crystal & space group & system & functional & result & experiment \\
\hline
IrO2 & P42/mnm & - & PBE & lattice constant a 4.526 Å; lattice constant c 3.176 Å; density 11.44 g/cm³; mean distance to the nearest neighbour 1.974 Å; shortest distance between two atoms 1.974 Å & a = 4.497, c = 3.142 Å (powder X-ray diffraction), density = 11.655 g/cm³ \\
Ti2HfCN2 & Immm & Bi substituting for Ti, 10% Bi & r²SCAN & lattice constant a 3.137 Å; lattice constant b 4.481 Å; lattice constant c 9.374 Å; mean distance from the doped site to its 6 nearest neighbours 2.362 Å; change in volume per atom 4.501 % & - \\
Mg2SSe & R3m & - & LDA & lattice constant a 4.055 Å; lattice constant c 19.90 Å; density 2.805 g/cm³; mean distance to the nearest neighbour 2.456 Å; shortest distance between two atoms 2.426 Å & - \\
ordered Hf$_{0.25}$Ti$_{0.75}$N & No. 65 & O$_\text{N}$ defect (next to 1 Hf and 5 Ti), 25% O doping & r²SCAN & lattice constant a 6.121 Å; lattice constant b 8.662 Å; lattice constant c 3.082 Å; mean distance from the doped site to its 6 nearest neighbours 2.266 Å; change in volume per atom 1.295 % & - \\